{"compound": "Pt₂SbSe₂", "space_group": "P6₃/mmc", "method": "r²SCAN", "volume per atom [Å³ per atom]": 21}
{"compound": "Heusler MgNi2In", "space_group": "Fm-3m", "method": "r²SCAN", "volume per atom [Å³ per atom]": 14}
{"compound": "RbGaH2", "space_group": "Pnma", "method": "r²SCAN", "volume per atom [Å³ per atom]": 20, "measured": "volume = 19.94 Å³/atom (298 K, diffraction)"}
{"compound": "Al₂OsMo", "space_group": "P4mm", "method": "PBE", "volume per atom [Å³ per atom]": 15}